| crystal | symmetry | case | functional | remark | result | lab value |
|---|---|---|---|---|---|---|
| Te4 V1 W1 | - | two-dimensional structure, at the lattice parameters of WMoTe4 | r2SCAN meta-GGA | - | density of states within about 0.2 eV of the Fermi level 0.239 states/eV per atom; spin polarisation near the Fermi level -66.10 %; largest spin moment on one atom 1.220 μB | - |
| Ag1 La1 O2 | R-3m | - | optB88-vdW | - | bulk modulus 94 GPa | - |
| Ga1 In3 P4 | Cm | - | PBE0 | - | computed smallest direct gap 2.152 eV | In0.75Ga0.25P (P63mc): band gap = 1.6 eV (nanostructure, 10 K, photoluminescence assigned to band-to-band emission) |
| cubic Laves phase LuAl2 | Fd-3m | - | GGA-PBE | - | density of states within about 0.2 eV of the Fermi level 0.589 states/eV per atom | - |
| body-centered tetragonal lithium nitridoborate | - | - | GGA-PBE | - | computed smallest direct gap 3.270 eV | - |
| Tl8TeS3Se4 | P3m1 | - | PBE+D3(BJ) | - | energy of formation -0.1 eV per atom | - |
| boron arsenide | P63/mmc | +1.5% axial strain in the [11-20] direction | GFN1-xTB (tight binding) | - | lowest optical phonon at the zone centre (negative if imaginary) -196.8 cm⁻¹ | - |
| Cs1 F7 Hf1 Mn1 | Cmcm | - | r2SCAN meta-GGA | - | net moment 0.5 μB per atom | - |
| Be1 Hg1 Te4 Zn2 | Pm | (001) biaxial strain, ε = +1.5% | MACE-MPA-0 (machine-learned potential) | - | energy relative to the unstrained cell 3.301 meV/atom; mean in-plane stress, positive in tension 1.182 GPa | - |
| Ca1 Cd1 Sn2 | P4/mmm | (001)-plane biaxial strain: +2.4%, cell clamped out of plane | DFT-LDA | - | density of states within about 0.2 eV of the Fermi level 0.428 states/eV per atom | - |
| moissanite-6H (silicon carbide) | - | (10-10) biaxial strain, ε = +2% | GGA-PBE | - | mean electron mass 0.51 electron masses | unstrained SiC (6H, P63mc): electron mass = 0.61 m_e |
| Cd1 In1 O4 Sc1 | R3m | uniaxially strained by +3% along [0001], zero transverse strain | RPBE | - | hole mass (harmonic mean over directions) 2.409 m_e | - |
| Ga3 N2 P1 | P3m1 | (0001)-plane biaxial strain: +2.4%, cell clamped out of plane | PET-OMAD-S (machine-learned potential) | - | energy relative to the unstrained cell 13.68 meV/atom; mean in-plane stress, positive in tension 6.226 GPa | - |
| Sn3Se5S | - | sheet, +3% biaxial strain in its plane | revPBE | - | computed band gap 1.1 eV | - |
| Ag1 Cu2 Ni1 | F-43m | - | DFT-LDA | - | volume 12 Å³ per atom | - |
| 1T-tantalum(IV) sulfide | P-3m1 | - | r²SCAN+rVV10 | - | density of states within about 0.2 eV of the Fermi level 0.494 states/eV per atom; mean Fermi velocity 5.399 10⁵ m/s | - |
| Ge1 O8 Si2 Sn1 | P3m1 | - | GGA-PBEsol | - | volume 20 Å³ per atom | - |
| ZnHg5S6 | Pm | - | PBE+D3(BJ) | - | energy of formation -0.4 eV per atom | - |
| Pt1 Si4 Ti1 | R-3m | - | PET-OMat-S (machine-learned potential) | - | energy of formation -0.4 eV per atom | - |
| Si4 Ti3 W1 | Pmm2 | - | GGA-PBE | - | energy of formation -0.4 eV per atom | - |
| WMo3O12 | Pm | - | PBE+rVV10L | - | hole mass (harmonic mean over directions) 1.793 m_e | - |
| 2H-molybdenum ditelluride | P63/mmc | uniaxially strained by +2% along [11-20], zero transverse strain | vdW-DF-cx | without LO-TO splitting | top optical phonon 286 cm⁻¹ | unstrained MoTe2 (P63/mmc): highest zone-centre phonon = 290 cm⁻¹ (micro-Raman) |
| Ag1 Bi3 Na2 S6 | C2/m | (001) biaxial strain, ε = -0.5% | PET-MAD-S 1.6 (machine-learned potential) | - | volume 23 Å³ per atom | - |
| F6 Li1 Pt1 | R-3 | (0001)-plane biaxial strain: +1.5%, cell clamped out of plane | GGA-PBEsol | - | density of states within about 0.2 eV of the Fermi level 0.977 states/eV per atom; energy relative to the unstrained cell -0.418 meV/atom; mean in-plane stress, positive in tension 0.501 GPa | - |
| C3 Nb1 Ta2 | P-62c | - | vdW-DF | - | density of states within about 0.4 eV of the Fermi level 0.553 states/eV per atom | - |
| CuBiNCl | R3m | - | rev-vdW-DF2 | doubtful | mean electron mass 0.30 electron masses | - |
| Mo1 Nb1 Si6 Ti1 | P2 | (001) biaxial strain, ε = +0.75% | r2SCAN meta-GGA | - | density of states within about 0.2 eV of the Fermi level 0.305 states/eV per atom; energy relative to the unstrained cell 2.117 meV/atom; mean in-plane stress, positive in tension 3.408 GPa | - |
| As1 Br1 Hg2 | R-3m | - | GGA-PBE | - | lowest optical phonon at the zone centre (negative if imaginary) 15.52 cm⁻¹ | - |
| S1 Se1 W1 | P3m1 | (0001) biaxial strain, ε = +0.8% | PBE+D3(BJ) | doubtful | mean electron mass 0.56 electron masses | - |
| Na3Bi2 | C2/c | - | SevenNet-0 (machine-learned potential) | - | volume 32 Å³ per atom | - |
| Ba1 Cu1 F11 V2 | I4/m | - | r2SCAN meta-GGA | - | largest spin moment on one atom 1.270 μB | - |
| L21 TiRu2Al | - | - | GGA-PBE | - | density 8.158 g/cm³; mean distance to the nearest neighbour 2.636 Å; lattice constant a 6.087 Å; mean distance from the Ti site to its 8 nearest neighbours 2.636 Å | - |